DFT results

## HfSe (space group P-6m2)
HSE12 results
volume per atom: 18.8 Å³ per atom

## NbGeAs (space group I4mm, tetragonal)
LDA results
remark: without LO-TO splitting
maximum zone-center phonon frequency (no LO-TO splitting): 236 cm⁻¹

## LaCo (space group R-3m)
HSE06 results
remark: without LO-TO splitting
maximum zone-center phonon frequency (no LO-TO splitting): 238 cm⁻¹

## InZn2Nb3 (space group P4/mmm, tetragonal)
r2SCAN+SOC results
volume per atom: 17.0 Å³ per atom

## ZrBaP2 (space group R-3m, rhombohedral)
HSE06 results
lowest Γ-point phonon frequency excluding acoustic modes (imaginary reported as negative): 96.72 cm⁻¹

## Pb2AgLiBr6 (space group R3, rhombohedral)
r2SCAN results
remark: doubtful
hole eff. mass (directional harmonic avg.): 2.773 m₀

## ZrSc2Ba3O9 (space group P-3m1, trigonal)
r2SCAN results
volume per atom: 14.7 Å³ per atom

## ordered MnCd0.5Zn0.5O2 (space group I-42m, tetragonal)
TASK results
remark: not the ground state
density of states within about 0.2 eV of the Fermi energy: 0.049 states/eV per atom
spin polarisation near the Fermi level: 100 %
maximum atom-resolved spin moment: 4.530 Bohr magnetons

## Ga2ZnInBa (space group F222, orthorhombic)
r2SCAN+D3(BJ) results
volume per atom: 23.2 Å³ per atom

## Zn2Ni3Cr (space group P4/mmm, tetragonal)
AM05 results
volume per atom: 11.2 Å³ per atom

## Ca2Ga2Se5 (space group P-3m1)
GW (G0W0@r2SCAN) results
calculated minimum direct band gap: 1.388 eV

## AlLaGe2 (space group P-3m1, trigonal)
HSE06 results
calculated electronic band gap: 0.00 eV

## SnPdScMg (space group F-43m, cubic)
r2SCAN results
lattice parameter a: 6.763 Å
mass density: 6.320 g/cm³
mean nearest-neighbor separation: 2.929 Å

## SnSi2Ge2O9 (space group C2, monoclinic)
r2SCAN results
mean clamped-ion dielectric constant: 3.484
static refractive index n(0) averaged over directions: 1.867

## A15 IrV3, +1.5% uniaxial strain parallel to [001]
r2SCAN results
lowest Γ-point phonon frequency excluding acoustic modes (imaginary reported as negative): 135.4 cm⁻¹

## CdPbSrO2Br2 (space group Cm, monoclinic)
PBEsol results
volume per atom: 22.5 Å³ per atom

## Ga4AlP4As (space group Imm2)
MACE-MPA-0 (machine-learned potential) results
lowest Γ-point phonon frequency excluding acoustic modes (imaginary reported as negative): 68.81 cm⁻¹

## FeLa2Ba (space group R3m, rhombohedral)
r2SCAN results
formation energy per atom: 0.35 eV per atom

## NaSbSSe (space group R3m, rhombohedral), in the NaIrSSe lattice
PBEsol results
calculated electronic band gap: 0.47 eV

## Zr2CO (space group R-3m, rhombohedral), at 6 gigapascals
PBEsol results
density of states within about 0.2 eV of the Fermi energy: 0.291 states/eV per atom
average band velocity magnitude at E_F: 6.915 10⁵ m/s
free-carrier plasma energy averaged over all directions: 6.226 eV
unscreened plasma energy in the basal plane: 7.017 eV
c-axis unscreened plasma energy: 4.218 eV
ρ × λ (directional average): 10.77 10⁻¹⁶ Ω m²

## Au3Hf2Mg (space group P4/mmm, tetragonal)
revTPSS results
density of states within about 0.2 eV of the Fermi energy: 0.749 states/eV per atom

## ScYF6 (space group Fm-3m, cubic)
HSE06 results
calculated minimum direct band gap: 9.324 eV

## Ag5Cr (space group Cmmm, orthorhombic)
MS0 results
formation energy per atom: 0.11 eV per atom

## BiSnAg (space group F-43m, cubic)
PET-OMat-S (machine-learned potential) results
bulk modulus K: 56 GPa

## HgCdCuAs2O8 (space group P1, triclinic)
PBEsol results
hole eff. mass (directional harmonic avg.): 2.458 m₀
polycrystalline shear modulus in the Voigt-Reuss-Hill approximation: 20.03 GPa
isotropic Young's modulus in the Voigt–Reuss–Hill (VRH) scheme: 53.83 GPa
maximum zone-centre vibrational frequency of the computational cell: 817.9 cm⁻¹
maximum atom-resolved spin moment: 0.606 Bohr magnetons
Voigt-Reuss-Hill Poisson ratio ν_VRH: 0.344

## orthorhombic cadmium diphosphide, -0.5% uniaxial strain parallel to [010]
PBEsol+D3 results
calculated minimum direct band gap: 1.823 eV
expt.: unstrained CdP2 (P43212): band gap = 2.02 eV (single crystal, 293 K)

## CdK2Te2 (space group Ibam, orthorhombic)
r2SCAN results
formation energy per atom: -1.05 eV per atom

## TaNbPt2 (space group C2/m)
HSE06 results
formation energy per atom: -0.75 eV per atom

## ordered Cd0.8Zn0.2Se0.4Te0.6 (space group R3m, rhombohedral)
PBEsol results
formation energy per atom: -0.45 eV per atom

## Cd6SSe4Te (space group P3m1, trigonal)
PBEsol results
volume per atom: 28.5 Å³ per atom

## ordered Mg0.5Zn1.5OS (space group C2, monoclinic)
MACE-MPA-0 (machine-learned potential) results
polycrystalline transverse sound velocity: 2.696 km s⁻¹
Debye temperature (elastic): 357.0 K

## Pt8Mo (space group I4/mmm, tetragonal)
EAM (force field) results
elastic modulus C44: 71.87 GPa
Voigt-Reuss-Hill Poisson ratio ν_VRH: 0.400
longitudinal wave velocity of the polycrystalline aggregate: 4.073 km s⁻¹
polycrystalline transverse sound velocity: 1.664 km s⁻¹
Debye temperature (elastic): 226.7 K